First-principles data

* AgBF5 (space group P4/n): DFT (r2SCAN) spin polarisation of the current along its most favourable direction 0.0 %, maximal altermagnetic spin-splitting energy 0.00 eV, average altermagnetic spin splitting 0.000 eV
* BaGdH6Rb (space group Cc): DFT (r2SCAN) maximum atomic magnetic moment μ_max 6.85 Bohr magnetons, spontaneous magnetization 0.00 T, E(lowest non-FM order) − E(FM) -3 meV per magnetic atom
* MnNi3 (space group P63/mmc), transition: Curie: PBE linear response, mean field Curie temperature TC in the mean-field approximation (linear-response method) 566 K
* Nb4Os3Re (space group Im-3m): DFT-PBE magnetic moment per atom 0.00 μB/atom
* LiSnY (space group P63/mmc): DFT (r2SCAN) magnetic moment per atom 0.00 μB/atom
* AsFeLi (space group P-62m): DFT-PBE ΔEf -0.34 eV per atom
* schreibersite (Fe3P): DFT (r2SCAN) magnetic moment per atom 1.74 μB/atom; vs measured: saturation moment per atom = 1.35 μB
* LiO6U2 (space group P-3m1): the learned potential PET-OMATPES, at its own relaxed structure and not DFT's mean atomic volume of the MLFF-optimized structure 11.97 Å³ per atom, formation energy ΔEf with structures relaxed and evaluated by a machine-learned interatomic potential -3.056 eV per atom, energy relative to competing phases from a machine-learning potential at its own optimized geometries 212 meV per atom
* CuHSiTi (space group P4/nmm): DFT (r2SCAN) calculated energy gap 0.00 eV
* CaLi3N3Si (space group C2/m): DFT (r2SCAN) ΔEf -1.06 eV per atom
* GeNa (space group C2/c), start: r²SCAN: GW (G0W0@r2SCAN) calculated energy gap 1.52 eV
* Ba3Dy4O9 (space group R-3c): hybrid DFT (HSE06) (remark: 4f levels left out) calculated minimum vertical gap between the valence and conduction bands 5.29 eV
* Be3F9Sb (space group R3): r2SCAN+rVV10 ΔEf -3.09 eV per atom
* CdH4Na2 (space group Fddd): DFT (r2SCAN) cell volume per atom 14.3 Å³ per atom
* MnO3Pd2 (space group Ama2): DFT (r2SCAN) magnetic moment per atom 0.00 μB/atom
* LiCuBeS2 (space group P3m1): r2SCANh magnetic moment per atom 0.00 μB/atom
* F3PbRb (space group Pnma): DFT-PBE magnetic moment per atom 0.00 μB/atom
* Be4MgN4Zn (space group R3m): an optimally tuned hybrid (PBE-based) tuned short-range exact-exchange mixing parameter 26.9 %, WF spread Ω for the orbital used to tune the hybrid 1.22 Å²
* N2RbV (space group P4/nmm): r2SCAN+rVV10 ΔEf -0.91 eV per atom
* Cl3KRa (space group Cmcm): hybrid DFT (HSE06) calculated energy gap 6.16 eV
* I3Sb (space group P21/c): r2SCAN+D4 ΔEf -0.35 eV per atom; vs measured: I3Sb (R-3): formation enthalpy = -100.4 kJ/mol, or -0.2601 eV/atom (298 K)
* Br3IZr2 (space group Pm): r2SCAN+rVV10 cell volume per atom 26.8 Å³ per atom
* Al3LuPd2 (space group P6/mmm): DFT (r2SCAN) ΔEf -0.86 eV per atom
* Cl6MoV2 (space group C2/c): r2SCAN+U+rVV10 ΔEf -1.35 eV per atom
* Ba3P14 (space group P1): r2SCAN+rVV10 calculated energy gap 0.98 eV
* Ga2Mg (space group P63/mmc): DFT-PBE modulus of elasticity in shear 8.8 GPa, Young's modulus E 25 GPa
* AgBrHgS (space group Pmma): r2SCAN+D4 ΔEf -0.37 eV per atom
* α-CsCl (space group Pm-3m): DFT-PBE ρ_calc 3.76 g cm⁻³, E_compound − E_competing phases 47 meV per atom, cohesive energy (E_coh) 3.03 eV per atom; vs measured: density = 3.99 g/cm³ (CsCl structure, 295 K), cohesive energy = 151.3 kcal/mol, or 3.281 eV per atom
* FeHO2 (space group P21/c): r2SCAN+U maximal altermagnetic spin-splitting energy 0.29 eV, average altermagnetic spin splitting 0.066 eV, E(lowest non-altermagnetic order) − E(lowest altermagnetic order) 17.1 meV per magnetic atom
* Ge6NiTm2 (space group Amm2): DFT-PBE (remark: 4f moments left out) magnetic moment per atom 0.00 μB/atom
* silver hollandite (AgMn4O8): DFT (r2SCAN) magnetic moment per atom 0.00 μB/atom
* 9R-BaGeO3 (space group R-3m): DFT (r2SCAN) calculated energy gap 2.61 eV